Q: What does r2SCAN give for the neutral Cu interstitial (Cuᵢ) in SnTe₂ in I4₁/amd (24-atom supercell)?
A: The density of states within about 0.4 eV of the Fermi level is 0.519 states/eV per atom.

Q: What does LDA give for La3Sn7 in Cmmm?
A: The density of states within about 0.4 eV of the Fermi level is 0.542 states/eV per atom.

Q: What does r2SCAN give for a neutral Ta-site vacancy (V_{Ta}) (site 2 of 2) in HfTa₄C₅ in Immm (30-atom supercell)?
A: The density of states within about 0.4 eV of the Fermi level is 0.252 states/eV per atom.

Task: estimate the PBEsol result for a neutral single vacancy (V_{Sb}) in gray antimony (Sb) (biaxial ε_∥ = -2% on (0001), 32 atoms/cell).
Answer: density of states within about 0.4 eV of the Fermi level 0.357 states/eV per atom

Q: What does RPBE give for Hf₂Al in I4/mcm?
A: The density of states within about 0.4 eV of the Fermi level is 0.976 states/eV per atom.

Task: estimate the PBE result for Pb replacing Ti (Pb_{Ti}) in TiSi₂TaC₄ in P3m1 (sublattice concentration 1/4).
Answer: density of states within about 0.4 eV of the Fermi level 0.234 states/eV per atom

Q: What does r²SCAN+rVV10 give for MnTe in P6₃/mmc (remark: not the ground state)?
A: The density of states within about 0.4 eV of the Fermi level is 0.477 states/eV per atom, the spin polarisation near the Fermi level is 16.06 % and the largest spin moment on one atom is 4.007 μB.
Experiment gives it an ordered moment of 4.62 μB (for Mn, at 2 K, by neutron diffraction, on a single crystal).

Task: estimate the LAK result for Cu replacing Pd (Cu_{Pd}) in PdCoSi₄ in P4/mmm (sublattice concentration 1/4).
Answer: density of states within about 0.4 eV of the Fermi level 0.207 states/eV per atom

Task: estimate the PBEsol result for Pt2CuAl in P4/mmm.
Answer: density of states within about 0.4 eV of the Fermi level 0.214 states/eV per atom

Q: What does LDA give for Mo₄SOSe₃Te₃ in Pm?
A: The density of states within about 0.4 eV of the Fermi level is 0.337 states/eV per atom.

Task: estimate the r2SCAN result for InSn in P4/mmm.
Answer: density of states within about 0.4 eV of the Fermi level 0.496 states/eV per atom

Task: estimate the r²SCAN+SOC result for Bi substituting for Ge (site 1 of 2) in Ti2GeSi3 in P2 (1 in 6).
Answer: density of states within about 0.4 eV of the Fermi level 0.328 states/eV per atom

Task: estimate the SCAN result for a neutral Ga interstitial in MnGa4 in Im-3m (30-atom cell).
Answer: density of states within about 0.4 eV of the Fermi level 0.301 states/eV per atom, spin polarisation near the Fermi level 3.66 %, net spin moment of the cell 0.526 μB and largest spin moment on one atom 2.131 μB

Task: estimate the PBEsol result for a neutral Ca-on-La antisite in Ca3La3Pb2 in R-3m (32-atom cell).
Answer: density of states within about 0.4 eV of the Fermi level 0.848 states/eV per atom

Task: estimate the PBE result for Pt6Au5Zn in P-6m2.
Answer: density of states within about 0.4 eV of the Fermi level 0.521 states/eV per atom

Task: estimate the LDA result for O replacing S (O_{S}) (5-fold site) in Co₉S₈ in I4/mmm (sublattice concentration 1/16).
Answer: density of states within about 0.4 eV of the Fermi level 0.459 states/eV per atom